Simulation summary

RhSeCl in #186; DFT-HSE06; calculated Eg: 2.37 eV [observed: band gap = 1.4 eV (powder, 295 K, transmission EELS onset)]
Mg2InSbO6 in #146; DFT-HSE06; calculated Eg: 4.07 eV
Na2Zn3As2Te in #186; DFT-HSE06; calculated Eg: 1.33 eV
BiOF in Pbcm; DFT-HSE06; calculated Eg: 4.41 eV [observed: BiOF (P4/nmm): band gap = 3.4 eV]
FeNiPt2 in #123; DFT-r2SCAN; calculated Eg: 0.00 eV
PNCl2 in Pnma; r2SCAN+D4; calculated Eg: 4.87 eV
SrUON2 in #74; DFT-HSE06; calculated Eg: 1.78 eV
strontium carbonate in #160; DFT-HSE06; calculated Eg: 6.41 eV
bismuth arsenate in #141; DFT-HSE06; calculated Eg: 4.74 eV
Cs5GeP3 in P-62m; DFT-HSE06; calculated Eg: 0.57 eV
Li2ZnW2N4 in #156; DFT-r2SCAN; calculated Eg: 0.20 eV
CsHgCl in P4/nmm; DFT-HSE06; calculated Eg: 1.16 eV
SrLaCrS4 in #107; DFT-HSE06; calculated Eg: 2.10 eV
barium orthotellurate in #148; DFT-r2SCAN; calculated Eg: 4.21 eV
Rb3NbS4 in #62; r2SCAN+rVV10; calculated Eg: 2.79 eV
aluminum chloride in #12; DFT-HSE06; calculated Eg: 6.59 eV
lanthanum oxybromide in #129; DFT-HSE06; calculated Eg: 5.23 eV [observed: optical gap = 5.35 eV (powder, diffuse reflectance edge)]
LaF3 in P63cm; DFT-r2SCAN; calculated Eg: 7.05 eV [observed: LaF3 (P-3c1): band gap = 10.0 eV (approximate value)]
cesium tellurite in #150; DFT-HSE06; calculated Eg: 4.71 eV
SrCrMoS4 in #6; DFT-HSE06; calculated Eg: 1.61 eV
BaZnPb3 in #221; DFT-r2SCAN; calculated Eg: 0.00 eV
RbClF2 in #166; DFT-HSE06; calculated Eg: 5.38 eV
In2TeSe in P-6m2; DFT-HSE06; calculated Eg: 0.70 eV
barium pentafluoroaluminate in #19; DFT-HSE06; calculated Eg: 10.01 eV